Computed values

We ran DFT (PBE) on triclinic ScAlGa₆O₁₂ [#1] and found that its atomic volume is 11.1 Å³ per atom.
When tetragonal Fe₃Co₂Pt [#123] is calculated with DFT (PBEsol), the atomic volume is 11.9 Å³ per atom.
When monoclinic ordered Ge₀.₇₅Si₁.₂₅C [#6] (under an applied pressure of 5 GPa) is calculated with GFN1-xTB (tight binding), the atomic volume is 14.2 Å³ per atom.
When fcc Al (under an applied pressure of 4 GPa) is calculated with AM05, the atomic volume is 15.4 Å³ per atom. In experiments on Al (Fm-3m) at ambient pressure, the volume is 16.41 Å³/atom (diffraction).
When cubic Ba₂ZrSnO₆ [#225] is calculated with DFT (PBEsol), the atomic volume is 14.3 Å³ per atom.
When cubic LaOF [#216] is calculated with PET-OMAD-S+D3(BJ) (machine-learned potential), the atomic volume is 15.8 Å³ per atom. Measurements on LaOF (R-3m) find a volume of 15.96 Å³/atom (diffraction).
We ran PBEsol+D3(BJ) on chalcopyrite AgGaS₂ and found that its atomic volume is 20.6 Å³ per atom. Measurements on AgGaS2 (I-42d) find a volume of 21.30 Å³/atom (diffraction).
We ran PET-OMAD-S (machine-learned potential) on rhombohedral AgBiO₃ [#148] (-0.8% (0001) biaxial strain) and found that its atomic volume is 14.4 Å³ per atom. As measured, unstrained AgBiO3 (R-3) has a volume of 14.81 Å³/atom (diffraction).
When monoclinic RuPtNi₂Ge₄ [#6] is calculated with LAK, the atomic volume is 14.9 Å³ per atom.
When CoNiSi4 [R-3m] (+3% uniaxial strain along [0001]) is calculated with rev-vdW-DF2, the atomic volume is 13.1 Å³ per atom.
We ran DFT (PBE) on trigonal TiCrSe₂ [#164] and found that its atomic volume is 18.1 Å³ per atom.
When tetragonal AuGaBi₂ [#123] is calculated with DFT (PBE), the atomic volume is 25.0 Å³ per atom.
We ran PET-OMAD-S (machine-learned potential) on cubic Zr₂CN [#227] and found that its atomic volume is 12.2 Å³ per atom.
When ZrNbCrN3 [Imm2] (-2.25% biaxial strain in the (001) plane) is calculated with PET-OMat-S (machine-learned potential), the atomic volume is 10.5 Å³ per atom.
When AuNiVF6 [P42nm] is calculated with PBE+U, the atomic volume is 13.8 Å³ per atom.
We ran r2SCAN meta-GGA on cubic CoNi₃Si₈ [#221] and found that its atomic volume is 12.8 Å³ per atom.